Simulation summary

| compound | space group | case | method | remark | result | experiment |
|---|---|---|---|---|---|---|
| SrBi2Nb2O9 | Cmc21 | - | an optimally tuned hybrid with spin-orbit coupling | - | calculated band gap 4.05 eV | band gap 3.43 eV (powder, UV-visible absorption edge) |
| CaY7Cr8Te8O48 | P-1 | - | r2SCAN+U | the magnetic order is undecided | site magnetic moment (max.) 2.42 Bohr magnetons; magnetization 0.14 T; spin polarization ratio at the Fermi energy (absolute value) 99 %; magnetic energy difference ΔE = E_other − EFM (lowest-energy other order) -3 meV per magnetic atom | - |
| Er5Ge3N | #193 | (0001) facet | DFT-r2SCAN | - | work function Φ 2.74 eV | - |
| Ta3W13 intermetallic | #221 | - | DFT-r2SCAN | - | D_calc 18.79 g/cm³; ΔE vs. competing phases 6 meV/atom; atomisation energy per atom 8.04 eV atom⁻¹; electronic density of states at the Fermi level N(EF) 0.33 per eV per atom | - |
| rhombohedral BaCeO3 | R-3c | - | DFT-r2SCAN | - | average volume per atom 17.2 Å3/atom | volume 17.32 Å³/atom (diffraction) |
| Ge2Sb2Se5 | #164 | compare: mixture | BEEF-vdW against the same mixture relaxed again | relaxed again to a volume 10% larger than its try's | BEEF-vdW energy relative to the mixture of competing phases 23 meV/atom | - |
| MgNb2O6 | P21/c | - | DFT-HSE06 | - | calculated band gap 4.21 eV | MgNb2O6 (Pbcn): optical gap 4.2 eV (single crystal, 15 K, optical absorption edge) |
| Ag2GeTe2S | Cmc21 | (100) surface | r2SCAN+rVV10 | - | ionization potential (IP) 5.16 eV | - |
| ordered Mg0.25Cd0.25Zn0.5Te | #82 | - | DFT-r2SCAN | - | D_calc 5.14 g/cm³; ΔE vs. competing phases 10 meV/atom; atomisation energy per atom 2.53 eV atom⁻¹ | - |
| Sr12Al14O33 (S12A7) | #82 | (110) facet | DFT-r2SCAN | perhaps lowered by a distortion | surface energy γ 1.10 J m-2 | - |
| ClGeI2 | #12 | - | r2SCAN+rVV10 | - | calculated band gap 2.40 eV | - |
| silver scandium selenide (AgScSe2) | #164 | neutral silver vacancy defect (VAg), Ag-rich | DFT-r2SCAN | - | E_f 0.21 eV | - |
| barium strontium palladium oxide (Ba11Sr4PdO16) | #139 | (100) facet | DFT-r2SCAN | - | surface energy γ 0.41 J m-2 | - |
| Sc6GaSi2 | Immm | - | DFT-r2SCAN | - | rigidity modulus 53 GPa; Young's modulus E 130 GPa | - |
| strontium iron oxide (Sr8Fe8O23) | #139 | - | r2SCAN+U | - | rigidity modulus 88 GPa; Young's modulus E 223 GPa | - |
| tantalum niobium carbide (Ta2NbC2) | #15 | interstitial oxygen (O_i) | DFT-r2SCAN | - | single-atom oxygen binding energy in the host 3.17 eV; volume change on inserting one O atom 1.8 Å³; change in the cell's net magnetic moment due to a single oxygen interstitial 0.00 Bohr magnetons | - |
| LaWBO6 | P21 | - | DFT-r2SCAN | - | formation energy per atom -2.91 eV atom⁻¹ | - |
| Cu2CdSnTeSe3 | Cm | - | HSE06+D3 | - | magnetization M 0.00 μB/atom | - |
| ordered BiSI0.5Cl0.5 | #25 | - | r2SCAN+D4 | - | D_calc 5.59 g/cm³; ΔE vs. competing phases 50 meV/atom | - |
| Ba15Cu32GeO32 | #119 | (001) facet | DFT-r2SCAN | - | surface energy γ 0.78 J m-2 | - |
| BaPd3Cu2 | P6/mmm | - | DFT-PBEsol | - | average volume per atom 17.6 Å3/atom | - |
| Sc3MgIr4 intermetallic | #229 | - | DFT-r2SCAN | - | rigidity modulus 85 GPa; Young's modulus E 219 GPa | - |
| SrNb2O4 | Pbcm | - | DFT-r2SCAN | - | D_calc 5.97 g/cm³; ΔE vs. competing phases -28 meV/atom; atomisation energy per atom 6.61 eV atom⁻¹ | - |
| CrRh5 intermetallic | #12 | - | DFT-r2SCAN | - | site magnetic moment (max.) 2.79 Bohr magnetons; magnetization 0.17 T; spin polarization ratio at the Fermi energy (absolute value) 10 %; magnetic energy difference ΔE = E_other − EFM (lowest-energy other order) 12 meV per magnetic atom | - |